DFT results

We ran Boltzmann equation in PET-OMat, on a structure that the potential relaxed and DFT didn't on NdBa2SbO6 in R-3 (temperature: 300) and found that its average κL at 300 K (MLIP, BTE) is 1.56 W m⁻¹ K⁻¹, its lattice thermal conductivity along the most conductive direction at 300 K from the Boltzmann transport equation with a machine-learned potential is 1.65 W m⁻¹ K⁻¹, its κL along the lowest-κ direction at 300 K (MLIP, BTE) is 1.52 W m⁻¹ K⁻¹, its κL,max/κL,min at 300 K (MLIP, BTE) is 1.08, its mean lattice contribution to the thermal conductivity at 300 K with all elements monoisotopic (Boltzmann equation, machine-learnt potential) is 1.57 W m⁻¹ K⁻¹ and its average fractional linewidth Γ/ω at T = 300 K from the phonon BTE with an ML potential is 4.15 %.

When Pd2Mo in Immm is calculated with r2SCAN+rVV10, the E_form is -0.09 eV per atom.

In the lab, BaSnO3 (Pm-3m) shows a thermal conductivity of 9.7 W/(m K) (polycrystal, 95% dense, 295 K, from thermal diffusivity and heat capacity). When cubic BaSnO3 in Pm-3m is calculated with Boltzmann equation in the hybrid HSE06, the relative weight of the Wigner coherence term in κ_lat at 300 K (BTE with the HSE06 hybrid functional) is 3.66 %, the ratio of maximum to minimum directional lattice thermal conductivity at 300 K from the Boltzmann transport equation with HSE06 is 1.00, the smallest eigenvalue of the HSE06 κl tensor at 300 K is 7.95 W m⁻¹ K⁻¹, the average phonon broadening relative to mode frequency at 300 K from the BTE with the HSE06 hybrid functional is 2.42 % and the mean phonon thermal conductivity at 300 K from Boltzmann transport with the HSE06 hybrid functional is 7.95 W m⁻¹ K⁻¹.

When SrNaB12 in Fm-3m is calculated with r2SCAN meta-GGA, the reflectance contrast between polarisations at 633 nm is 0 points, the avg. imaginary dielectric constant from band-to-band transitions (800–2500 nm) is 5.3, the mean absorption cross section per unit volume of a small sphere in water at wavelengths from 700 to 1350 nm is 29.5 μm² per μm³ and the mean absorption cross section per unit volume of a small sphere in water at wavelengths from 400 to 700 nm is 2.5 μm² per μm³.

We ran r2SCAN+rVV10 on pentavanadium octasulfide in C2/m and found that its incompressibility is 75 GPa.

We ran Ziman's formula (on r2SCAN's electron-phonon coupling, with PBEsol's spin-orbit correction) on Be2PtTa2 in P4/mbm and found that its temperature coefficient of the phonon-limited resistivity at 300 K (r2SCAN, with any spin-orbit correction) is 0.372 % per K.

We ran rev-vdW-DF2 on Au5AgSi in P4/mmm and found that its net magnetic moment μ is 0.00 μB/atom.

When BeB2C2 in Pmmn is calculated with r2SCAN meta-GGA, the average volume per atom is 7.8 Å^3/atom.